Computed values

- CaCuF6 in R-3m: hybrid DFT (HSE06) max. abs. magnetic moment per Cu atom (within atomic spheres) 0.68 Bohr magnetons
- barium aluminum fluoride (BaAlF6) in Fm-3m: hybrid DFT (HSE06) max. abs. magnetic moment per F atom (within atomic spheres) 0.17 Bohr magnetons
- silver copper manganese chloride (Ag2CuMnCl6) in R3: hybrid DFT (HSE06) max. abs. magnetic moment per Mn atom (within atomic spheres) 4.54 Bohr magnetons, max. abs. magnetic moment per Cu atom (within atomic spheres) 0.58 Bohr magnetons
- barium palladium indium oxide (Ba2PdInO6) in Fm-3m: hybrid DFT (HSE06) max. abs. magnetic moment per Pd atom (within atomic spheres) 0.36 Bohr magnetons
- SrGaTeO6 in P-31c: hybrid DFT (HSE06) max. abs. magnetic moment per O atom (within atomic spheres) 0.24 Bohr magnetons
- cerium thorium oxide (Ce4ThO9) in I-4: hybrid DFT (HSE06) max. abs. magnetic moment per Ce atom (within atomic spheres) 0.65 Bohr magnetons
- Mn3CrP6Te2O24 in P1: hybrid DFT (HSE06) max. abs. magnetic moment per Mn atom (within atomic spheres) 4.16 Bohr magnetons, max. abs. magnetic moment per Cr atom (within atomic spheres) 2.41 Bohr magnetons
- double perovskite Ba2NiOsO6: hybrid DFT (HSE06) max. abs. magnetic moment per Ni atom (within atomic spheres) 1.79 Bohr magnetons, max. abs. magnetic moment per Os atom (within atomic spheres) 1.08 Bohr magnetons, max. abs. magnetic moment per O atom (within atomic spheres) 0.13 Bohr magnetons [experimental value: ordered moment 2.13 μB (for Ni, 5 K, neutron powder diffraction in 45 kOe), ordered moment 0.97 μB (for Os, 5 K, neutron powder diffraction in 45 kOe)]